Hg3Zn3Se5Te (P3m1) was studied in Hartree-Fock, where its calculated minimum direct band gap equals 6.548 eV.

Within HISS, CH6BF4N3 (R3m) (at 6 GPa) is found to have a calculated minimum direct band gap of 8.226 eV and a hole effective mass (harmonic mean over directions) of 2.565 m₀. Experimentally, CH6BF4N3 (R3m) at ambient pressure has an optical gap of 6.42 eV (UV transmission cut-off edge).

Within HSE06, Cd3GeO4 (P1) (on the lattice of Hg3GeO4) is found to have a calculated minimum direct band gap of 2.532 eV and a median optical excitation energy of 5.750 eV.

LaFBr2 (P63/mmc) (on the lattice of LaFI2) was studied in HSE06+D3, where its calculated minimum direct band gap equals 5.433 eV.

Within LDA, plumbous bromide (PbBr2) (R-3m) is found to have a calculated minimum direct band gap of 2.368 eV. Measurements on PbBr2 (Pnma) find an optical gap of 3.93 eV (8 K, two-photon excitation spectroscopy).

Within HSE12+SOC, fcc Rn is found to have a calculated minimum direct band gap of 5.203 eV and a median optical excitation energy of 9.421 eV.

RuIn3 (P42/mnm) (-2.4% [100] uniaxial strain, lateral dimensions fixed) was studied in HSE06, where its calculated minimum direct band gap equals 1.134 eV, its E_strain equals 8.254 meV/atom and its applied uniaxial stress (σ > 0 for tension) equals -4.473 GPa.

MnInSi (Pnma) (at the lattice parameters of MnAlSi) was studied in PBEsol, where its calculated minimum direct band gap equals 0.532 eV.

Within LAK, In3B2As5 (Imm2) is found to have a calculated minimum direct band gap of 0.463 eV.

anti-Ruddlesden–Popper Ca4As2O (I4/mmm) (under biaxial strain of -0.75% in the (100) plane) was studied in DD-r2SCANH, where its calculated minimum direct band gap equals 2.429 eV.

Within DD-RSH-CAM, CsRb2Ag3As2 (R-3m) (-4.5% (0001) biaxial strain, out-of-plane dimension fixed) is found to have a calculated minimum direct band gap of 2.041 eV.

Within HSE06, Al3BAs3Sb (Amm2) (-3% uniaxial strain along [001]) is found to have a calculated minimum direct band gap of 1.383 eV, an E_strain of 5.870 meV/atom and an applied uniaxial stress (σ > 0 for tension) of -2.779 GPa.

Within HSE06, NaGaCr2O8 (C2/m) (+2.4% biaxial strain in the (100) plane) is found to have a calculated minimum direct band gap of 3.741 eV, an E_strain of 4.700 meV/atom and an average in-plane stress (tensile positive) of 2.365 GPa.

Within HSE06, SiN2 (Pa-3) (-2.4% biaxial strain in the (001) plane) is found to have a calculated minimum direct band gap of 7.401 eV, a hole effective mass (harmonic mean over directions) of 0.678 m₀, an E_strain of 25.67 meV/atom and an average in-plane stress (tensile positive) of -24.75 GPa.

MgHgSeTe (Pmm2) was studied in GW (G₀W₀@PBE), where its calculated minimum direct band gap equals 0.987 eV.

Within rVV10, Si2H2Cl4 (P21/c) (pressurized to 4 GPa) is found to have a calculated minimum direct band gap of 4.227 eV.

C18H18Cl2N2O2 (P-1) was studied in B3PW91, where its calculated minimum direct band gap equals 4.366 eV.

Pb3Se4 (Pbam) was studied in B3PW91, where its calculated minimum direct band gap equals 0.489 eV.

Within r2SCAN-L, orthorhombic caesium lead bromide is found to have a calculated minimum direct band gap of 3.202 eV.

cuprous aluminum tetrabromide (CuAlBr4) (I-4) was studied in r2SCAN, where its calculated minimum direct band gap equals 2.931 eV. As measured, CuAlBr4 (P-42c) has an optical gap of 4.39 eV (powder, diffuse reflectance onset).

Within HSE06, Fr2AsOF5 (I4mm) is found to have a calculated minimum direct band gap of 5.260 eV.

CdZn2STe2 (C222) (-2% biaxial strain in the (001) plane) was studied in HSE06, where its calculated minimum direct band gap equals 0.770 eV, its E_strain equals 5.496 meV/atom and its average in-plane stress (tensile positive) equals -1.817 GPa.

Within AM05, Li3NbS2Se2 (Cmm2) (+1.6% (100) biaxial strain, out-of-plane dimension fixed) is found to have a calculated minimum direct band gap of 2.810 eV.

Within rVV10, SnH3BrClF (Pnma) is found to have a calculated minimum direct band gap of 2.328 eV.